Computed values

Mn3Ge (space group I4/mmm, no. 139), +0.5% biaxial strain in the (100) plane
functional: DFT-r2SCAN
remark: not the ground state
V/N: 13.2 Å³ per atom

AuNiIr4 (space group P4/mmm, no. 123)
functional: DFT-PBEsol
remark: without LO-TO splitting
highest Γ-point phonon frequency: 240 1/cm

ZnAu2Ti (space group P4/mmm, no. 123), on the lattice of ScAu2Zn
functional: LDA+SOC
magnetic moment: 0.17 μ_B/atom

GdPd2In (space group Fm-3m)
functional: BEEF-vdW
density of states within about 0.2 eV of the Fermi energy: 0.631 states/eV per atom
⟨v_F⟩: 5.797 10⁵ m/s
spin polarisation near the Fermi level: -5.90 %
maximum atom-resolved spin moment: 6.789 μB

Ga4AlPAs4 (space group R3m), -1.5% biaxial strain in the (0001) plane
functional: DFT-HSE06
cell parameter a: 3.929 angstrom
length of lattice vector c: 49.16 angstrom
density: 4.825 g/cm3
average nearest-neighbor distance ⟨d_NN⟩: 2.411 angstrom
minimum first-shell coordination distance d_min of Ga: 2.394 angstrom
d_max from Ga to its first coordination shell: 2.458 angstrom

CuPdS2 (space group Pmna, no. 53)
functional: PBEsol+DMFT
maximum long-time d-shell magnetic moment in the paramagnetic phase: 0.032 μB
highest instantaneous on-site magnetic moment of the d electrons: 0.842 μB
quasiparticle mass enhancement: 1.036

ordered In0.5Ga0.5 (space group Cmcm, no. 63), on the lattice of InAl
functional: DFT-r2SCAN
density of states within about 0.2 eV of the Fermi energy: 0.372 states/eV per atom
⟨v_F⟩: 12.12 10⁵ m/s

BaCaGeBi (space group Pmmm)
functional: DFT-PBEsol
density of states within about 0.2 eV of the Fermi energy: 0.493 states/eV per atom
⟨v_F⟩: 7.269 10⁵ m/s
Hill-averaged shear modulus G_H: 21.10 GPa
VRH-averaged elastic modulus E: 53.29 GPa
Poisson's ratio from the Hill-averaged bulk and shear moduli: 0.263
longitudinal sound speed in the polycrystalline material: 3.221 km s⁻¹

AgAsCO (space group P21/m)
functional: rVV10
formation energy per atom: -0.10 eV atom⁻¹

MgZnTe2 (space group I-42d), +0.5% biaxial strain in the (110) plane
functional: DFT-HSE06
calculated minimum direct band gap: 2.642 eV
strain energy per atom: 0.359 meV per atom
mean biaxial stress (tension positive): 0.366 GPa

barium metatitanate (BaTiO3) (space group C222_1, no. 20)
functional: DFT-PBEsol
remark: without LO-TO splitting
highest Γ-point phonon frequency: 784 1/cm
experiment: BaTiO3 (tetragonal perovskite, P4mm): highest zone-centre phonon = 520 cm⁻¹ (powder, 300 K, Raman spectroscopy)

AlPd6Y (space group P4/mmm, no. 123)
functional: r²SCAN+rVV10
remark: doubtful: it includes the strain energy of another functional's geometry
formation energy per atom: -0.74 eV atom⁻¹

AlB2-type hafnium diboride (space group P6/mmm, no. 191)
functional: DFT-r2SCAN
V/N: 9.9 Å³ per atom
experiment: volume = 9.90 Å³/atom (diffraction)

Ba3LaN4 (space group I4/mmm)
functional: DFT-HSE06
density of states within about 0.2 eV of the Fermi energy: 0.325 states/eV per atom

Cu2CaSiS3Se (space group Cm)
functional: PET-MAD-S 1.6+D3(BJ) (machine-learned potential)
V/N: 19.8 Å³ per atom

double perovskite strontium aluminum niobate, +1% biaxial strain in the (110) plane, other dimensions held
functional: DFT-PBEsol
strain energy per atom: 3.101 meV per atom
mean biaxial stress (tension positive): 4.144 GPa